According to mBJ, ZnHgSe2 (R3m, no. 160) has a computed band gap of 1.0 eV. At the r²SCAN level, Mg2Si (Fm-3m) shows a computed band gap of 0.4 eV. Experimentally, Mg2Si (Fm-3m) has a band gap of 0.77 eV (extrapolated to 0 K). At the AM05 level, Zn5La (P6/mmm, no. 191) shows a computed band gap of 0.0 eV. According to HSE06@PBE, LaOCl (lanthanum oxychloride) (P4/nmm, no. 129) (at 4.5 GPa) has a computed band gap of 5.9 eV. According to GGA-PBEsol, rock-salt lead selenide has a computed band gap of 0.2 eV. In the lab, it shows a band gap of 0.27 eV (powder, diffuse reflectance). At the WC level, AlB2-type HfB2 (P6/mmm) shows a computed band gap of 0.0 eV. Experiment gives HfB2 (P6/mmm) a band gap of 0 eV (a metal, no gap). At the GW (G0W0 from PBE) level, AlGa2InP4 (P-4m2, no. 115) shows a computed band gap of 2.0 eV. At the GGA-PBE level, rock-salt yttrium monosulfide (Fm-3m, no. 225) shows a computed band gap of 0.0 eV. In experiments on it, the band gap is 0 eV (a metal, no gap).